Calculations on NiRuZrSi2 in #119 with revPBE (remark: doubtful: it includes the strain energy of another functional's geometry) yield a heat of formation of -0.76 eV/atom.
With GGA-PBEsol, we obtain for Mn3ZnMgLiO8 in #160 ((0001)-plane biaxial strain: -0.75%) a lattice strain perpendicular to the (0001) planes of 0.536 %.
Calculations on HfPtSe4 in P-3m1 with rev-vdW-DF2 (remark: doubtful: it includes the strain energy of another functional's geometry) yield a heat of formation of -0.86 eV/atom.
With GGA-PBEsol, we obtain for Co3NiSi8 in Pmmm (+1% biaxial strain in the (001) plane) a strain energy per atom of 2.706 meV/atom and a direction-averaged in-plane stress σ_ip (positive for tension) of 3.254 GPa.
Calculations on Ni4GeSi in #174 with GGA-PBEsol yield a crystallographic density D_x of 8.335 g/cm3, a mean NN distance of 2.335 Å, an a of 6.436 Å, a unit-cell parameter c of 5.590 Å and a mean first-shell distance at the Ni site of 2.471 Å.
Calculations on AlC in #194 with WC yield an average DOS within approximately ±0.2 eV of the Fermi level of 0.557 states/eV per atom and a ⟨v_F⟩ of 5.053 10⁵ m/s.
Calculations on t-tellurium (under uniaxial strain of +2% in the [1-100] direction) with SevenNet-l3i5+D3(BJ) (machine-learned potential) yield an atomic volume of 32.3 Å³ per atom. When unstrained Te (P3121) is measured, the volume is 34.00 Å³/atom (diffraction).
With PET-MAD-S 1.6 (machine-learned potential), we obtain for SbGaS2Te in #44 a heat of formation of -0.25 eV/atom.
With r²SCAN, we obtain for WPI in #187 an average DOS within approximately ±0.2 eV of the Fermi level of 0.528 states/eV per atom.
Calculations on FeCoPtNi in P2/m with GGA-PBE yield an atomic volume of 12.6 Å³ per atom.
Calculations on a sheet of W2S3Se with HSE yield a theoretical band gap E_g of 2.46 eV.
Calculations on ZrHfN2 in #12 with r²SCAN yield an atomic volume of 11.8 Å³ per atom.
With MACE-MPA-0 (machine-learned potential), we obtain for NbVLiNaS6 in #146 a c44 of 6.78 GPa, a ν (Hill average) of 0.270, a longitudinal sound speed in the polycrystalline material of 3.881 km s⁻¹, an aggregate shear-wave velocity V_S of 2.179 km s⁻¹ and an elastic-constant Debye temperature T_D of 258.8 K.
With rVV10, we obtain for Sn2AsBr in #38 (P = 1.5 GPa) an a of 4.272 Å, a unit cell dimension b of 4.358 Å, a unit-cell parameter c of 12.00 Å, a crystallographic density D_x of 5.833 g/cm3, a mean NN distance of 2.860 Å and a minimum distance from Sn to its nearest neighbors of 2.655 Å.
Calculations on GeSn2N4 in #122 with GGA-PBE yield a bulk modulus of 85 GPa.
With r²SCAN, we obtain for W2SSe3 in P-3m1 (remark: doubtful: it includes the strain energy of another functional's geometry) a heat of formation of -0.66 eV/atom.
With r²SCAN, we obtain for PdPt2IrSi4 in #6 ((001)-plane biaxial strain: -1%) a theoretical band gap E_g of 0.00 eV.
With GGA-PBEsol, we obtain for NiAs-type molybdenum mononitride in #194 (under uniaxial strain of +1.5% in the [1-100] direction) an a of 2.857 Å, a unit-cell parameter c of 5.617 Å, a crystallographic density D_x of 9.285 g/cm3, a mean NN distance of 2.159 Å, a minimum distance from Mo to its nearest neighbors of 2.159 Å and a longest Mo–X distance (X = first-shell neighbor) of 2.163 Å. Experiment gives unstrained MoN (hexagonal) a density of 9.18 g/cm³ (theoretical (full) density).
With r²SCAN, we obtain for GaInTe3 in #12 an atomic volume of 31.9 Å³ per atom.
With GGA-PBE, we obtain for Sn2S3Se in P-3m1 (remark: doubtful: it includes the strain energy of another functional's geometry) a heat of formation of -0.02 eV/atom.
With MACE-MPA-0 (machine-learned potential), we obtain for Ta2ZrSi3 in #164 a c44 of 145.1 GPa.
With MACE-MPA-0 (machine-learned potential), we obtain for Ga2NaKTe4 in #97 (under uniaxial strain of +2% in the [110] direction) (remark: without LO-TO splitting) a maximum zone-center phonon frequency (no LO-TO splitting) of 207 1/cm.
With r²SCAN, we obtain for cubic hafnia in #225 (P = 6 GPa) an effective mass of electrons of 0.84 m_e.
Calculations on AlGaP2 in #115 (under uniaxial strain of -0.75% in the [100] direction) with GGA-PBE yield a softest optical mode frequency at q = 0 (negative if unstable) of 122.2 1/cm.
With r2SCAN+D3(BJ), we obtain for PtSeS in P3m1 (+3% biaxial strain in the (0001) plane) an average DOS within approximately ±0.2 eV of the Fermi level of 0.121 states/eV per atom, a strain energy per atom of 20.68 meV/atom and a direction-averaged in-plane stress σ_ip (positive for tension) of 5.628 GPa.
With GGA-PBE, we obtain for RhAl2 in #123 (sheared by +6.75% between the [100] and [001] axes) an average DOS within approximately ±0.2 eV of the Fermi level of 0.418 states/eV per atom, a ⟨v_F⟩ of 7.051 10⁵ m/s, a strain energy per atom of 13.59 meV/atom and a tangential stress of 3.863 GPa.
Calculations on CuPtAsS2 in #36 (under uniaxial strain of +2.4% in the [010] direction) with r2SCAN+SOC (remark: doubtful) yield an average DOS within approximately ±0.2 eV of the Fermi level of 0.069 states/eV per atom.
With SCAN, we obtain for AlGaN2 in #160 (P = 0.5 GPa) a theoretical E_g (direct) of 2.939 eV.
With GGA-PBE, we obtain for Nb2LiNaSe6 in #155 (P = 3 GPa) a volume change of -4.642 %.
Calculations on SnSi7 in #146 with DFT-LDA yield an atomic volume of 18.9 Å³ per atom.
With r²SCAN, we obtain for VTa2NbS8 in Pmmm an average DOS within approximately ±0.4 eV of the Fermi level of 0.428 states/eV per atom, a degree of spin polarisation around E_F of 28.45 % and a maximum atom-resolved spin moment of 1.610 μB.
With MS2, we obtain for delta-niobium nitride an atomic volume of 10.6 Å³ per atom. In the lab, NbN (Fm-3m) shows a volume of 10.52 Å³/atom (diffraction).